First-principles data

- β-gallium selenide, atomically thin sheet, 1-layer-thick film: PBE+D3(BJ) formation enthalpy -0.51 eV/atom
- AgBS2 (space group I-42d): PBE formation enthalpy -0.24 eV/atom
- triclinic Ga4B2Sb3P3 (space group P1): r2SCAN (remark: doubtful: it includes the strain energy of another functional's geometry) formation enthalpy -0.08 eV/atom
- monoclinic Na3Li3Cl4Br2 (space group C2/m): PET-MAD-S 1.6 (machine-learned potential) formation enthalpy -2.00 eV/atom
- monoclinic ordered Hf0.5Ti0.5 (space group C2/m): PBE formation enthalpy 0.04 eV/atom
- tetragonal Be3Ni (space group I4/mmm): PBE (remark: doubtful: it includes the strain energy of another functional's geometry) formation enthalpy -0.28 eV/atom
- monoclinic In3GaPAs3 (space group Pm): PET-OMat-S (machine-learned potential) formation enthalpy -0.25 eV/atom
- tetragonal SrPbHfTiO6 (space group I-4): LDA (remark: doubtful: it includes the strain energy of another functional's geometry) formation enthalpy -3.19 eV/atom
- tetragonal In3As2Sb (space group I-4m2): PBEsol formation enthalpy -0.14 eV/atom
- beta-tungsten monoboride: PBE formation enthalpy -0.36 eV/atom [measured: WB (tetragonal, I41/amd): formation enthalpy = -71.1 kJ/mol (298 K)]
- hexagonal ordered Ta0.5Nb0.5N (space group P-6m2): PBE formation enthalpy -1.10 eV/atom
- ordered CrBr0.5Cl2.5, atomically thin sheet: PET-OMat-S (machine-learned potential) formation enthalpy -1.29 eV/atom
- rutile GeO2 (space group P42/mnm): LDA (remark: doubtful: it includes the strain energy of another functional's geometry) formation enthalpy -2.05 eV/atom [measured: formation enthalpy = -580.1 kJ/mol (298.15 K)]
- orthorhombic CrMn2Se3 (space group Immm): PET-OMat-S (machine-learned potential) formation enthalpy -0.34 eV/atom
- orthorhombic Cr3B4 (space group Immm): PBEsol formation enthalpy -0.51 eV/atom [measured: formation enthalpy = -0.4163 eV/atom (orthorhombic, 298 K)]
- hexagonal HfVN2 (space group P-6m2): r2SCAN formation enthalpy -1.37 eV/atom